First-principles data

1. 2H-WS$_2$, two-dimensional structure, thickness of 2 layers: HSE06@PBE calculated minimum direct energy gap 2.378 eV [observed: WS2 (P63/mmc): smallest direct gap 1.97 eV (roughly, as the A exciton's energy, at an unstated temperature, by spectroscopic ellipsometry, on exfoliated multilayer flakes)]
2. orthorhombic Ga$_2$AlP$_2$As(010) slab (Imm2, no. 44), 3.9 Å thick layer: PBE0@PBE calculated minimum direct energy gap 3.386 eV
3. Bi2Sb2SeTe5 (Pm), sheet, 1 layer: DFT-LDA calculated minimum direct energy gap 1.041 eV
4. beta-Y$_2$Si$_2$O$_7$(110) slab, 16.1 Å thick layer: PBE0@PBE calculated minimum direct energy gap 6.742 eV
5. monoclinic InGaAlN$_3$(001) slab (P2$_1$, no. 4), 9.8 Å thick layer: SCAN calculated minimum direct energy gap 2.051 eV
6. Cd5Se2Te3 (Cm), (010) surface, 9.1 Å film: HSE calculated minimum direct energy gap 2.127 eV
7. hexagonal-diamond Ge (P6$_3$/mmc, no. 194): HSEsol calculated minimum direct energy gap 0.323 eV
8. rhombohedral ZnSiN$_2$(11$\bar{2}$0) slab (R3m, no. 160), 7.6 Å thick layer: HSE06@PBE calculated minimum direct energy gap 2.579 eV
9. monoclinic Cd$_3$ZnS$_2$Se$_2$(010) slab (Cm, no. 8), 10.4 Å thick layer: DFT-LDA calculated minimum direct energy gap 1.299 eV
10. tetragonal Mg$_4$SiGe(101) slab (P4/mmm, no. 123), 14.5 Å thick layer: HSE03 calculated minimum direct energy gap 0.680 eV
11. Ga3As2Sb (C2): GLLB-SC calculated minimum direct energy gap 0.580 eV
12. orthorhombic InGa$_4$P$_5$(100) slab (Imm2, no. 44), 5.9 Å thick layer: HSE06@PBE calculated minimum direct energy gap 1.403 eV
13. rhombohedral InGa$_2$AlSb$_4$(11$\bar{2}$0) slab (R3m, no. 160), 11.0 Å thick layer: HSE calculated minimum direct energy gap 1.172 eV
14. monoclinic SnGeSe$_2$ (P2$_1$/m, no. 11): DFT-LDA calculated minimum direct energy gap 0.701 eV
15. MgO (Fm-3m), (110) surface, 13.4 Å film: GGA-PBEsol calculated minimum direct energy gap 2.151 eV [observed: bulk MgO (magnesia, Fm-3m): band gap 7.8 eV]
16. BiSbI6 (R3), sheet, 1 layer: PBE+D3(BJ) calculated minimum direct energy gap 2.463 eV
17. orthorhombic InS(001) slab, 7.9 Å thick layer: HSE calculated minimum direct energy gap 2.183 eV [observed: bulk InS (orthorhombic, Pnnm): smallest direct gap 2.58 eV (single crystal, 10 K, optical absorption)]
18. monoclinic Zn$_2$CdHg$_3$Te$_6$(010) slab (Cm, no. 8), 13.4 Å thick layer: HSE calculated minimum direct energy gap 1.617 eV
19. tetragonal Rb$_2$CaH$_4$(001) slab (I4/mmm, no. 139), 21.9 Å thick layer: HSE06@PBE calculated minimum direct energy gap 4.316 eV
20. tetragonal GeSiO$_4$ (I4$_1$md, no. 109): GGA-PBEsol calculated minimum direct energy gap 3.016 eV
21. InGaS2 (R3m), sheet, 4 layers: PBE+D3(BJ) calculated minimum direct energy gap 0.792 eV
22. trigonal BeCl$_2$ (P$\bar{3}$m1, no. 164), two-dimensional structure, 1L nanosheet: optB88-vdW calculated minimum direct energy gap 6.361 eV
23. MgCdZn2Te4 (Cm): HSE06@PBE calculated minimum direct energy gap 1.873 eV
24. tetragonal MgPbO$_2$(100) slab (P4/nmm, no. 129), 9.6 Å thick layer: HSE06+D3(BJ) calculated minimum direct energy gap 2.347 eV